Task: estimate the SevenNet-0 (machine-learned potential) result for CuCdAlS3 [Cm].
Answer: volume 21.0 Å³/atom

Q: What does DFT (PBEsol) give for ScIn2AlN4 [R3m]?
A: The volume is 11.1 Å³/atom.

Q: What does DFT (r2SCAN) give for CaZnO2 [P4/mmm]?
A: The volume is 12.2 Å³/atom.

Task: estimate the hybrid DFT (HSE06) result for CdHg2BeS4 [Cm].
Answer: volume 22.4 Å³/atom

Q: What does DFT (r2SCAN) give for MgCd2S2Se [Imm2]?
A: The volume is 25.6 Å³/atom.

Q: What does HSE03 give for Nb5Pd [Cmmm]?
A: The volume is 17.3 Å³/atom.

Q: What does r2SCAN+D3(BJ) give for BiSbS2F2 [Pmn21]?
A: The volume is 18.7 Å³/atom.

Q: What does DFT (PBEsol) give for HfTa2W3C6 [P4mm]?
A: The volume is 10.7 Å³/atom.

Task: estimate the DFT (PBEsol) result for In2PSb [R3m] (at 1.5 GPa).
Answer: volume 29.0 Å³/atom

Task: estimate the DFT (r2SCAN) result for FeNi2Te4 [C2/m] (at 10 GPa).
Answer: volume 18.2 Å³/atom

Task: estimate the PET-MAD-S 1.6+D3(BJ) (machine-learned potential) result for SnS2 [R-3m] (+1.6% (0001) biaxial strain).
Answer: volume 23.4 Å³/atom

Q: What does HISS give for BaAg3Pb [I4mm]?
A: The volume is 27.6 Å³/atom.

Task: estimate the N12 result for Cd4Zn2Se5Te [P3m1] (pressurized to 2 GPa).
Answer: volume 26.4 Å³/atom

Task: estimate the rev-vdW-DF2 result for Zr3Se4Te2 [P-3m1].
Answer: volume 26.8 Å³/atom

Q: What does HISS give for Pd2AuZn3 [P4/mmm] (pressurized to 5 GPa)?
A: The volume is 14.2 Å³/atom.

Q: What does DFT (PBEsol) give for PtZn2Au [P4/mmm]?
A: The volume is 14.7 Å³/atom.

Q: What does r2SCAN+SOC give for CoSn2 [I4/mcm]?
A: The volume is 18.0 Å³/atom.
In experiments on it, the volume is 18.42 Å³/atom (diffraction).

Q: What does hybrid DFT (HSE06) give for SrSe [P63/mmc]?
A: The volume is 31.2 Å³/atom.
In experiments on SrSe (Fm-3m), the volume is 30.23 Å³/atom (diffraction).

Task: estimate the AM05 result for Ti6ZnAs2 [P-62m].
Answer: volume 15.6 Å³/atom

Task: estimate the DFT (PBEsol) result for Y2In3Al3 [Pmmm].
Answer: volume 21.3 Å³/atom

Task: estimate the r2SCAN+D3(BJ) result for Zr3Ti3Te4 [Amm2] (-1% uniaxial strain along [100]).
Answer: volume 23.5 Å³/atom

Task: estimate the r2SCAN+D3(BJ) result for 3R-WS2 [R3m] (pressurized to 1.5 GPa).
Answer: volume 17.4 Å³/atom
In experiments on WS2 (R3m) at ambient pressure, the volume is 17.74 Å³/atom (diffraction).

Q: What does hybrid DFT (HSE06) give for LuY2N3 [Imm2]?
A: The volume is 17.7 Å³/atom.

Q: What does PET-OMAD-S (machine-learned potential) give for RbLiCdS2 [I-4m2]?
A: The volume is 23.5 Å³/atom.

Q: What does hybrid DFT (HSE06) give for Sc4BiAs2Te [Cmmm]?
A: The volume is 23.2 Å³/atom.

Task: estimate the DFT (PBEsol) result for SrCaNI [P63mc].
Answer: volume 24.0 Å³/atom

Q: What does HSE12s give for LiPdP [F-43m]?
A: The volume is 14.6 Å³/atom.

Q: What does TM give for Mg2CdZnTe4 [P-4m2]?
A: The volume is 32.2 Å³/atom.

Task: estimate the DFT (r2SCAN) result for Si4GeC3 [P-43m].
Answer: volume 12.7 Å³/atom

Task: estimate the DFT-LDA result for Co2Al2Si [P-3m1] (+1% uniaxial strain along [0001]).
Answer: volume 12.4 Å³/atom

Task: estimate the r2SCAN+D3(BJ)-ATM result for Ba2CuO2F [R-3m] (+2% (0001) biaxial strain).
Answer: volume 21.2 Å³/atom

Q: What does DFT (r2SCAN) give for Mg2SeTe [I-42d] (-0.75% biaxial strain in the (100) plane)?
A: The volume is 29.6 Å³/atom.